{"compound": "scandium indium selenide (ScInSe₂)", "space_group": "R3̄m", "system": "(112̄0) surface plane, slab thickness = 7.7 Å", "method": "HSE06 hybrid DFT", "ionization potential [eV]": 4.88}
{"compound": "H₂S₂SeTh₂", "system": "sheet", "method": "HSE06 hybrid DFT", "ionization potential [eV]": 7.84}
{"compound": "(112̄0) AlAsCaO surface", "space_group": "P6₃mc", "system": "slab thickness = 9.7 Å", "method": "DFT-LDA", "ionization potential [eV]": 4.78}
{"compound": "BNbO4", "space_group": "F-43m", "system": "(110) surface, 5.4 Å film", "method": "HISS+SOC", "ionization potential [eV]": 6.57}
{"compound": "(112̄0) CaHSbZn surface", "space_group": "R3̄m", "system": "slab thickness = 4.3 Å", "method": "optB88-vdW", "ionization potential [eV]": 4.75}
{"compound": "magnesium cadmium zinc sulfide (Mg₂CdZnS₄)", "space_group": "Cm", "system": "(010) surface plane, slab thickness = 6.0 Å", "method": "GGA-PBEsol", "ionization potential [eV]": 6.19}
{"compound": "cesium thallium ruthenium fluoride (Cs₂TlRuF₆)", "space_group": "Fm3̄m", "system": "(110) surface plane, slab thickness = 9.8 Å", "method": "HSE06 hybrid DFT", "ionization potential [eV]": 5.12}
{"compound": "(100) sodium iodate surface", "space_group": "Pnma", "system": "slab thickness = 9.6 Å", "method": "r2SCAN meta-GGA", "ionization potential [eV]": 7.26}
{"compound": "thallium bismuth selenide (Tl₅BiSe₄)", "space_group": "C2/m", "system": "(100) surface plane, slab thickness = 8.4 Å", "method": "r2SCAN meta-GGA", "ionization potential [eV]": 4.40}
{"compound": "potassium thallium bromide (K₂TlBr₃)", "space_group": "Immm", "system": "(010) surface plane, slab thickness = 9.8 Å", "method": "GGA-PBEsol", "ionization potential [eV]": 5.49}
{"compound": "copper zinc chloride (Cu₂ZnCl₄)", "space_group": "I4̄2m", "system": "(101) surface plane, slab thickness = 4.7 Å", "method": "r2SCAN meta-GGA", "ionization potential [eV]": 5.73}
{"compound": "(101) Hg₂S₄Si surface", "space_group": "I4̄2m", "system": "slab thickness = 15.1 Å", "method": "r2SCAN+D3(BJ)", "ionization potential [eV]": 6.44}
{"compound": "cotunnite (lead dichloride)", "space_group": "Pnma", "system": "(110) surface plane, slab thickness = 3.6 Å", "method": "DFT-LDA", "ionization potential [eV]": 6.88}
{"compound": "zirconium diselenide", "space_group": "P6₃mc", "system": "sheet, 2-layer slab", "method": "r2SCAN+rVV10", "remark": "doubtful", "ionization potential [eV]": 6.00, "measured": "ZrSe2 (P-3m1): ionisation energy 6.12 eV (single crystal, (001) face, photoemission)"}
{"compound": "GeSbTe₃", "space_group": "R3̄", "system": "sheet, 2-layer slab", "method": "HISS", "ionization potential [eV]": 5.17}
{"compound": "(010) Hg₂Se₄TeZn₃ surface", "space_group": "Imm2", "system": "slab thickness = 8.4 Å", "method": "GAM", "ionization potential [eV]": 4.75}
{"compound": "yttrium copper oxide (YCuO₃)", "space_group": "Pnma", "system": "(100) surface plane, slab thickness = 12.4 Å", "method": "PBEsol+U", "ionization potential [eV]": 5.80}
{"compound": "magnesium telluride", "space_group": "R3̄m", "system": "sheet, 3-layer slab", "method": "HSE06+D3", "ionization potential [eV]": 6.15}
{"compound": "Ca2MnO4", "space_group": "Pbam", "system": "(010) surface, 13.9 Å film", "method": "GGA-PBEsol", "ionization potential [eV]": 4.00}
{"compound": "(100) GeSi₃ surface", "space_group": "Pmmn", "system": "H-passivated thin film, t = 11.7 Å", "method": "GGA-PBEsol", "ionization potential [eV]": 4.55}
{"compound": "(010) AuSbSnTe₃ surface", "space_group": "P2₁/m", "system": "slab thickness = 6.4 Å", "method": "mTASK", "ionization potential [eV]": 4.58}
{"compound": "InGaAs2", "space_group": "P-4m2", "system": "(100) surface, 6.2 Å film", "method": "HSE06 hybrid DFT", "ionization potential [eV]": 5.24}
{"compound": "matlockite-type BaFCl", "space_group": "P4/nmm", "system": "(100) surface, 8.7 Å film", "method": "r2SCAN meta-GGA", "ionization potential [eV]": 6.60}
{"compound": "AcBrFI", "system": "substitutional S on the F site in a sheet, 1 out of 9", "method": "r2SCAN meta-GGA", "remark": "doubtful", "ionization potential [eV]": 6.72}